At the N12 level, a (111)-oriented CdO surface (Pm-3n, #223) (7.2 Å film) shows a theoretical bandgap energy of 1.24 eV. As measured, bulk CdO (Fm-3m) has an optical gap of 2.5 eV. According to r²SCAN, a (10-10)-oriented Au3Ga6Sr2 surface (P-62m, #189) (13.6 Å film) has a theoretical bandgap energy of 0.00 eV. At the r²SCAN level, a (110) film of Y3ScIn4 (about 10 Å thick, with Zn for the outermost In) shows a theoretical bandgap energy of 0.00 eV. At the GGA-PBEsol level, a (010)-oriented InSb3Se6 surface (P2_1/m, #11) (8.2 Å film) shows a theoretical bandgap energy of 1.05 eV. At the MVS level, a (11-20)-oriented Ag2AuGaLa4 surface (R-3m, #166) (7.9 Å film) shows a theoretical bandgap energy of 0.00 eV. According to DFT-LDA, the (11-20) surface of RbLaS2 (R-3m) (6.4 Å film) has a theoretical bandgap energy of 1.82 eV. Experimentally, RbLaS2 (R-3m) has an optical gap of 3.84 eV (at room temperature, from photoluminescence excitation spectra, on an Eu-doped single crystal). At the HSE level, a (010)-oriented CuNiS3Sb surface (P2_12_12_1, #19) (7.4 Å film) shows a theoretical bandgap energy of 1.05 eV. At the HISS level, a (11-20) slab of Au4MgYZn2 (about 9 Å thick, with Cu for the outermost Au) shows a theoretical bandgap energy of 0.00 eV. According to HSEsol, a (11-20)-oriented AgAlAu4Mg2 surface (R-3m, #166) (6.8 Å film) has a theoretical bandgap energy of 0.00 eV. At the HSE level, a (11-20)-oriented ordered In0.2Ga0.2Al0.6Sb surface (R3m, #160) (6.6 Å film) shows a theoretical bandgap energy of 0.58 eV. According to HSE12s, a (11-20)-oriented ordered Cd0.5Hg0.5S surface (P3m1, #156) (4.1 Å film) has a theoretical bandgap energy of 2.76 eV. According to r²SCAN, a (110) slab of AgHfMgZr (about 9 Å thick, with Au for the outermost Ag) has a theoretical bandgap energy of 0.00 eV.